Computed values

Within r2SCAN, KLi2Ag2NBr2 in R-3m is found to have a ρ of 4.547 g/cm³, an average nearest-neighbor distance of 2.477 Å, a cell parameter a of 3.886 Å, a cell parameter along the c axis of 37.07 Å, a mean nearest-neighbour (NN) separation for lithium of 2.253 Å and a mean nearest-neighbour (NN) separation for silver of 2.124 Å.
ZnSiO₃ ilmenite was studied in r2SCAN, where its volume per atom equals 9.0 A^3/atom. When ZnSiO3 (C2/c) is measured, the volume is 11.05 Å³/atom (diffraction).